First-principles data

K3BiO3 [P213, no. 198]; HSE06+D3(BJ); computed Eg (direct) 4.518 eV
ZrTiO4 [I-4m2, no. 119]; PBEsol+D3(BJ)-ATM; computed Eg (direct) 2.565 eV; vs expt.: ZrTiO4 (alloy, Pbcn): band gap 3.65 eV (diffuse reflectance at room temperature)
SnS2, 2D sheet, +1% uniaxial strain along a shortest lattice vector; PBE; computed Eg (direct) 1.796 eV
CdHgZn2S4 [P3m1], -2% biaxial strain in the (0001) plane; HSE06@PBE; computed Eg (direct) 1.592 eV
Ga2AlInO6 [R3, no. 146], at 2 GPa; PBEsol; computed Eg (direct) 2.782 eV
InAlP2 [P-4m2, no. 115], -1% uniaxial strain along [001]; PBE0@PBE; computed Eg (direct) 3.123 eV; vs expt.: Al0.5In0.5P (alloy, F-43m): smallest direct gap 2.61 eV (film, 6e+17 carriers per cm³, p-type cladding layer in laser structure, photoreflectance)
Mo4SeTe7 [Pm]; r2SCAN; computed Eg (direct) 0.895 eV
PbSiN2 [P3m1, no. 156], -1% biaxial strain in the (0001) plane; HSE06@PBE; computed Eg (direct) 1.823 eV
TlGaS2, 2D sheet, +2% biaxial strain in its plane; revPBE; computed Eg (direct) 1.232 eV
WSe2, sheet; HSE06; computed Eg (direct) 2.188 eV
Hf3SSe5 [R3, no. 146], -0.5% biaxial strain in the (0001) plane; HSE06@PBE; computed Eg (direct) 2.082 eV
SrZnF4 [P4/mmm, no. 123]; PBEsol; computed Eg (direct) 4.165 eV